First-principles data

Task: estimate the WC+U result for A-Gd2O3 ((0001) plane strained biaxially by +2%).
Answer: largest atomic spin magnetic moment 6.996 μ_B

Task: estimate the rigid-ion Morse (force field) result for GeO4Zr (No. 11) (under 6 GPa pressure) (remark: doubtful: it relaxed to a cell whose proportions differ from the given one's by over 8%).
Answer: volume per atom 11.0 Å³/atom
In experiments on GeO4Zr (I41/a) at ambient pressure, the volume is 10.41 Å³/atom (diffraction).

Q: What does MACE-MPA-0 (machine-learned potential) give for O6RuSr2Ti (No. 87) (remark: without LO-TO splitting)?
A: The highest phonon wavenumber at q = 0 (without LO–TO splitting) is 697 cm⁻¹.

Task: estimate the PBE result for HfSi2N4 (I-42d) (remark: doubtful).
Answer: enthalpy of formation -1.06 eV atom⁻¹